How well do first-principles methods describe fergusonite YNbO4 (C2/c)?

Volume: calculated: PET-OMAD-S+D3(BJ) (machine-learned potential) 11.85 Å³/atom; DFT-LDA 11.73 Å³/atom; rev-vdW-DF2 12.32 Å³/atom; DFT (PBE) 12.58 Å³/atom; MACE-MPA-0+D3(BJ) (machine-learned potential) 12.59 Å³/atom; vdW-DF-cx 12.2 Å³/atom; r2SCAN meta-GGA 12.31 Å³/atom; HISS 12.09 Å³/atom; HSEsol 11.9 Å³/atom; SevenNet-0 (machine-learned potential) 12.79 Å³/atom; DFT (PBEsol) 12.08 Å³/atom; the RPA on the volume (on r2SCAN's orbitals) 12.2 Å³/atom; HSE06 hybrid DFT 12.23 Å³/atom; MACE-MPA-0 (machine-learned potential) 12.87 Å³/atom | measured: 12.36 Å³/atom (diffraction); 12.22 Å³/atom (diffraction)